{"compound": "CsBa2AsBr2", "space_group": "P-6m2", "system": "+1.5% biaxial strain parallel to (0001)", "method": "PBE", "remark": "doubtful", "ε∞ (isotropic average)": 4.739}
{"compound": "barium cadmium phosphide (BaCd2P2)", "space_group": "P-3m1", "system": "-0.5% biaxial strain parallel to (11-20)", "method": "PBE", "remark": "doubtful", "ε∞ (isotropic average)": 12.35, "zero-frequency electronic refractive index (directional average)": 3.514}
{"compound": "InAlN2", "space_group": "P3m1", "method": "PBE", "remark": "doubtful", "ε∞ (isotropic average)": 7.276, "zero-frequency electronic refractive index (directional average)": 2.697}
{"compound": "zinc blende CdS", "system": "-0.75% biaxial strain parallel to (111)", "method": "PBE", "remark": "doubtful", "ε∞ (isotropic average)": 6.227, "zero-frequency electronic refractive index (directional average)": 2.495, "experiment": "unstrained CdS (hawleyite, F-43m): refractive index = 2.5 (at 589 nm); unstrained CdS (zincblende, F-43m): electronic permittivity = 5.27"}
{"compound": "rubidium cadmium bromide (RbCdBr3)", "space_group": "P6_3mc", "method": "PBEsol", "ε∞ (isotropic average)": 3.477, "zero-frequency electronic refractive index (directional average)": 1.865, "optical birefringence (extraordinary minus ordinary)": 0.037}
{"compound": "scandium thallium sulfide (ScTlS2)", "space_group": "P6_3/mmc", "system": "-2% biaxial strain parallel to (10-10)", "method": "PBEsol", "remark": "doubtful", "ε∞ (isotropic average)": 9.606, "zero-frequency electronic refractive index (directional average)": 3.099}
{"compound": "ordered Cd0.5Zn0.5S0.5Se0.5", "space_group": "Pmm2", "system": "under uniaxial strain of +0.8% in the [001] direction", "method": "PBE", "remark": "doubtful", "ε∞ (isotropic average)": 6.977, "zero-frequency electronic refractive index (directional average)": 2.642}
{"compound": "indium aluminum arsenide (InAl5As6)", "space_group": "Pmm2", "method": "PBEsol", "remark": "doubtful", "ε∞ (isotropic average)": 10.18, "zero-frequency electronic refractive index (directional average)": 3.190}
{"compound": "CdZnSe2", "space_group": "P3m1", "method": "PBE", "remark": "doubtful", "ε∞ (isotropic average)": 7.777, "zero-frequency electronic refractive index (directional average)": 2.789}
{"compound": "InGa4AlP6", "space_group": "R3", "system": "+2% biaxial strain in the (0001) plane", "method": "PBEsol", "remark": "doubtful", "ε∞ (isotropic average)": 10.43, "zero-frequency electronic refractive index (directional average)": 3.229}
{"compound": "rhombohedral CsGeBr3", "space_group": "R3m", "system": "-1% biaxial strain in the (0001) plane", "method": "PBE", "remark": "doubtful", "ε∞ (isotropic average)": 4.090, "zero-frequency electronic refractive index (directional average)": 2.022}
{"compound": "rutile HfO2", "system": "under uniaxial strain of +1.2% in the [100] direction", "method": "PBE", "ε∞ (isotropic average)": 4.698, "experiment": "unstrained HfO2 (phase not stated): electronic permittivity = 4 (refractive index squared)"}
{"compound": "TiSiC2", "space_group": "P3m1", "method": "PBEsol", "ε∞ (isotropic average)": 12.88, "zero-frequency electronic refractive index (directional average)": 3.588}
{"compound": "yttrium aluminum nitride (YAl3N4)", "space_group": "Cmmm", "system": "+3% biaxial strain parallel to (001)", "method": "PBE", "ε∞ (isotropic average)": 7.245}
{"compound": "Sn3SiO8", "space_group": "R-3", "method": "PBE", "remark": "doubtful", "ε∞ (isotropic average)": 5.541, "zero-frequency electronic refractive index (directional average)": 2.354}
{"compound": "rock-salt NaBr", "space_group": "Fm-3m", "method": "PBE+D3", "ε∞ (isotropic average)": 2.876, "zero-frequency electronic refractive index (directional average)": 1.696, "optical birefringence (extraordinary minus ordinary)": 0.000, "experiment": "electronic permittivity = 2.59, refractive index = 1.6412 (B1, at 589 nm)"}
{"compound": "orthorhombic SiS2", "space_group": "Ibam", "method": "PBE+D2", "ε∞ (isotropic average)": 4.269, "zero-frequency electronic refractive index (directional average)": 2.066}
{"compound": "cubic BAs", "space_group": "F-43m", "method": "r2SCAN+D3(BJ)-ATM", "ε∞ (isotropic average)": 9.283, "zero-frequency electronic refractive index (directional average)": 3.047, "optical birefringence (extraordinary minus ordinary)": 0.000, "experiment": "refractive index = 3.04 (at 908 nm, Fabry-Perot interference)"}
{"compound": "B2 KBr", "method": "PBE+D3(BJ)", "ε∞ (isotropic average)": 2.909, "zero-frequency electronic refractive index (directional average)": 1.705, "optical birefringence (extraordinary minus ordinary)": 0.000, "experiment": "KBr (Fm-3m): refractive index = 1.54 (infrared window material); KBr (phase not stated): electronic permittivity = 2.39 (at 5 K or lower)"}
{"compound": "ZrO2", "space_group": "P42/nmc", "method": "PBE", "ε∞ (isotropic average)": 5.486, "zero-frequency electronic refractive index (directional average)": 2.342, "experiment": "electronic permittivity = 4.9 (tetragonal, orientation average); ZrO2 (tetragonal, P42/nmc): refractive index = 2.05 (film, visible region, approximate)"}
{"compound": "ordered Sc0.5Al0.5N", "space_group": "P4/mmm", "system": "-1.5% biaxial strain parallel to (100)", "method": "PBE", "remark": "doubtful", "ε∞ (isotropic average)": 9.247, "zero-frequency electronic refractive index (directional average)": 3.041}
{"compound": "LaSc2S4I", "space_group": "P4/mmm", "system": "under uniaxial strain of -1% in the [100] direction", "method": "PBEsol", "remark": "doubtful", "ε∞ (isotropic average)": 6.349, "zero-frequency electronic refractive index (directional average)": 2.520}
{"compound": "ordered Sn0.5Si0.25Ge0.25O2", "space_group": "Immm", "system": "+2% biaxial strain parallel to (001)", "method": "PBE", "remark": "doubtful", "ε∞ (isotropic average)": 4.839, "zero-frequency electronic refractive index (directional average)": 2.200}
{"compound": "cubic ZnSe", "system": "(111) biaxial strain, ε∥ = +3%, ε⊥ = 0", "method": "PBE", "remark": "doubtful", "ε∞ (isotropic average)": 7.708, "zero-frequency electronic refractive index (directional average)": 2.776, "experiment": "unstrained ZnSe (F-43m): electronic permittivity = 5.9; unstrained ZnSe (zincblende, F-43m): refractive index = 2.43 (at 1400 nm, 300 K)"}